We ran DFT (PBE) on a two-dimensional (2D) nanosheet of ordered W0.5Mo0.5Se2 (+3% biaxial strain in its plane) and found that its harmonic mean of the directional hole effective masses is 0.663 m_0.
We ran DFT (PBEsol) on C54 TiSi2 (space group Fddd) (-1% uniaxial strain along [010]) and found that its cell volume per atom is 13.7 Å³/atom. In experiments on unstrained TiSi2 (Fddd), the volume is 14.14 Å³/atom (diffraction).
We ran PBE+D3(BJ) on SnPtS2Se2 (space group P2/m) and found that its E_f is -0.46 eV/atom.
When ordered Sc0.8Ga0.2N (space group R-3m) is calculated with DFT (PBEsol) (remark: doubtful: the gap is so narrow that the bands may be inverted), the conduction-band effective mass is 0.29 m_0.
When HfNiSi (space group F-43m) (-1.5% biaxial strain in the (001) plane) is calculated with DFT (PBEsol), the lowest q = 0 optical phonon frequency ν_opt (minus sign if imaginary) is 249.3 cm^-1.
When PbSiGe2 (space group Pmm2) (+4.5% uniaxial strain along [100], other dimensions held) is calculated with LAK, the theoretical band gap is 0.00 eV.
When PtAgCu2 (space group R-3m) (-0.8% uniaxial strain along [0001]) is calculated with DFT (PBE), the cell volume per atom is 14.4 Å³/atom.
When wurtzite aluminum arsenide is calculated with HSE06 hybrid DFT, the theoretical band gap is 2.43 eV. As measured, AlAs (F-43m) has a band gap of 2.16 eV.
When tetragonal LiH2N (-4.5% biaxial strain in the (110) plane) is calculated with DFT (PBEsol) (remark: doubtful: two programs disagree under PBEsol), the harmonic mean of the directional hole effective masses is 4.209 m_0.
When Cd2ZnS2Se (space group P3m1) is calculated with DFT (PBE), the modulus of rigidity (Hill average) is 18.61 GPa, the modulus of elasticity (Hill average) is 50.00 GPa, the C11 is 79.71 GPa, the C12 is 38.21 GPa and the C13 is 36.33 GPa.
When alpha-NaS (space group P-62m) (+1% biaxial strain in the (0001) plane) is calculated with DFT-LDA, the harmonic mean of the directional hole effective masses is 1.025 m_0.
When La6AlSb (space group P4/mmm) is calculated with PET-OMat-S (machine-learned potential), the E_f is -0.39 eV/atom.
We ran GFN1-xTB (tight binding) on Ge (space group P43212) (+1.5% uniaxial strain along [110]) and found that its cell volume per atom is 22.5 Å³/atom. Experiment gives unstrained Ge (P43212) a volume of 20.45 Å³/atom (diffraction).
When strontium germanate (space group R32) (at 20 GPa) is calculated with HSE06@PBE, the theoretical smallest direct gap is 3.843 eV. Measurements on SrGeO3 (cubic perovskite, Pm-3m) at ambient pressure find a smallest direct gap of 3.5 eV.
We ran MACE-MPA-0 (machine-learned potential) on PdFe3 (space group R-3m) and found that its cell volume per atom is 13.2 Å³/atom. Measurements on PdFe3 (Pm-3m) find a volume of 13.91 Å³/atom (diffraction).
When LiAgTa2O6 (space group R3) (-1% biaxial strain in the (0001) plane) is calculated with DFT (PBE), the conduction-band effective mass is 0.88 m_0.
We ran DFT (PBE) on lanthanum yttrium oxide (space group P3m1) (+2.4% uniaxial strain along [1-100]) and found that its lattice parameter a is 3.863 angstrom, its cell parameter along the c axis is 6.046 angstrom, its ρ_calc is 5.997 g/cm³, its mean nearest-neighbour (NN) spacing is 2.328 angstrom, its minimum distance from La to its nearest neighbors is 2.349 angstrom and its longest La bond length in the first coordination shell is 2.667 angstrom.
When a two-dimensional (2D) nanosheet of CdSeMoO6 is calculated with DFT-LDA, the theoretical smallest direct gap is 3.261 eV.
When calcium carbonate (space group Ama2) (+2% biaxial strain in the (001) plane) is calculated with PBE+D3(BJ), the theoretical smallest direct gap is 4.913 eV.
We ran r2SCAN meta-GGA on CdMnS2 (space group Cm) and found that its net magnetic moment μ is 0.00 μ_B/atom.
We ran WC on TaMoS2Se2 (space group P3m1) and found that its density of states within about 0.2 eV of the Fermi energy is 0.437 states/eV per atom.
We ran DFT (PBEsol) on InScZnO4 (space group R3m) and found that its cell volume per atom is 12.6 Å³/atom.
We ran SevenNet-l3i5 (machine-learned potential) on B3NPAs (space group P3m1) (remark: without LO-TO splitting) and found that its top zone-centre optical mode is 1119 cm^-1.
We ran AM05 on CoCuAl2 (space group P4/mmm) (-0.75% uniaxial strain along [100]) and found that its density of states within about 0.2 eV of the Fermi energy is 0.521 states/eV per atom, its average v_F is 4.389 10⁵ m/s, its spin polarization around the Fermi energy is 2.87 % and its largest local magnetic moment (spin contribution) is 0.143 Bohr magnetons.